Computed values

Task: estimate the PBE+U result for Ba2YV3O8 (Cmmm).
Answer: net magnetic moment μ 0.4 μB per atom

Q: What does PBEsol give for orthorhombic Ir₅Ni₃Ge₄ (iridium nickel germanide) (No. 25) (at 4 GPa)?
A: The longest Ni bond length in the first coordination shell is 3.086 angstrom and the volume strain ε_V is -1.583 %.

Task: estimate the PBEsol result for tetragonal Pt₅InP (platinum indium phosphide) (No. 123) (+0.75% biaxial strain in the (001) plane).
Answer: out-of-plane strain normal to (001) -0.703 %

Q: What does PBE+D3(BJ) give for monoclinic BiSbS₃ (No. 8)?
A: The d_avg (S site to first-shell neighbours) is 2.710 angstrom.

Q: What does PET-OMat-S (machine-learned potential) give for hexagonal SiC (silicon carbide) (No. 186)?
A: The E_f is -0.3 eV/atom.
In experiments on SiC (F-43m), the formation enthalpy is -0.379 eV per atom (give or take 0.033, at 298 K).

Task: estimate the MACE-MPA-0 (machine-learned potential) result for Si2GeC (Cm) (+1% uniaxial strain along [010]) (remark: doubtful: it relaxed to a cell whose proportions differ from the given one's by over 8%).
Answer: energy difference ΔE with respect to the unstrained lattice 0.454 meV per atom and tension-positive uniaxial stress 0.955 GPa

Q: What does PBE give for tetragonal HfGeSi₂O₈ (No. 119) (-1.6% biaxial strain in the (001) plane)?
A: The unit-cell parameter a is 6.342 angstrom, the c-axis length is 6.109 angstrom, the crystallographic density D_x is 5.883 g cm⁻³, the avg. NN distance r_NN is 1.701 angstrom, the shortest O–X distance (X in the first shell) is 1.620 angstrom and the longest O bond length in the first coordination shell is 1.657 angstrom.

Task: estimate the r2SCAN result for AlV2O4 (Fd-3m) (started as Fd-3m).
Answer: E_f -2.8 eV/atom

Q: What does LDA (VWN) give for face-centered cubic tungsten?
A: The DOS near E_F (about ±0.2 eV) is 1.308 states/eV per atom and the average electron speed at the Fermi level is 4.837 10⁵ m/s.

Task: estimate the SCAN result for a free-standing 2D crystal of PbBi₂Se₄ (lead bismuth selenide).
Answer: ionization energy 6.1 eV

Q: What does SevenNet-l3i5 (machine-learned potential) give for Ge3C2Si (P63/mmc)?
A: The VRH shear modulus G is 27.21 GPa, the Hill-averaged Young's modulus is 76.06 GPa, the elastic tensor component C11 is 193.8 GPa, the elastic tensor component C12 is 97.19 GPa, the elastic tensor component C13 is 76.79 GPa and the elastic tensor component C33 is 226.8 GPa.

Task: estimate the MACE-MPA-0 (machine-learned potential) result for monoclinic Si₂CO₆ (No. 5) (+2.4% uniaxial strain along [010]).
Answer: energy difference ΔE with respect to the unstrained lattice 2.634 meV per atom and tension-positive uniaxial stress 3.277 GPa

Q: What does PBEsol give for trigonal CdHgZn₂Se₄ (cadmium mercury zinc selenide) (No. 156) (on the lattice of CdHgZn2S4)?
A: The avg. NN distance r_NN is 2.397 angstrom and the avg. NN distance at the Se site (4 neighbors) is 2.434 angstrom.

Task: estimate the vdW-DF result for CuFeP (P-62m) (at 6 GPa).
Answer: net magnetic moment μ 0.6 μB per atom

Task: estimate the HSEsol result for tetragonal Pb₂ZrTiO₆ (PZT 50/50) (No. 107) (+2% biaxial strain in the (100) plane).
Answer: calculated minimum vertical band gap 3.638 eV

Q: What does MACE-MPA-0 (machine-learned potential) give for rhombohedral Li-Sc-Ta-Rh compound Li₂ScTaRh₄ (No. 166)?
A: The VRH shear modulus G is 55.39 GPa, the Hill-averaged Young's modulus is 147.0 GPa, the elastic tensor component C11 is 226.2 GPa, the elastic tensor component C12 is 109.8 GPa, the elastic tensor component C13 is 94.75 GPa and the elastic tensor component C33 is 225.4 GPa.

Task: estimate the PBE result for tetragonal Ba₂ZrTiO₆ (barium zirconium titanium oxide) (No. 123) (at 2 GPa).
Answer: calculated minimum vertical band gap 2.058 eV

Q: What does PBE give for tetragonal In₅AlP₆ (indium aluminum phosphide) (No. 115)?
A: The V/N is 25 Å3/atom.

Task: estimate the LAK result for a sheet of MoSeTe (-3% uniaxial strain along a shortest lattice vector) (remark: doubtful).
Answer: ionization energy 4.7 eV

Task: estimate the revPBE result for HfTiTa2Si8 (Pm) (-2.4% biaxial strain in the (001) plane).
Answer: calculated bandgap energy 0.0 eV

Q: What does MACE-MPA-0 (machine-learned potential) give for cubic MnS₂ (manganese disulfide) (No. 205)?
A: The E_f is -0.5 eV/atom.
Experimentally, MnS2 (hauserite, Pa-3) has a formation enthalpy of -223.8 kJ/mol (298.15 K).

Q: What does MACE-MPA-0 (machine-learned potential) give for orthorhombic KScHf₂O₆ (potassium scandium hafnium oxide) (No. 38) (remark: without LO-TO splitting)?
A: The highest-frequency Γ mode without LO–TO splitting is 782 cm^-1.

Q: What does r²SCAN+D3(BJ) give for ε-gallium(II) telluride?
A: The harmonic average of the effective mass of holes over crystal directions is 0.185 m0.
Measurements on GaTe (monoclinic, C2/m) find a hole mass of 1.34 m_e.

Task: estimate the MACE-MPA-0 (machine-learned potential) result for trigonal Cu₄Al₃GaO₈ (copper aluminum gallium oxide) (No. 164) (remark: without LO-TO splitting).
Answer: highest-frequency Γ mode without LO–TO splitting 747 cm^-1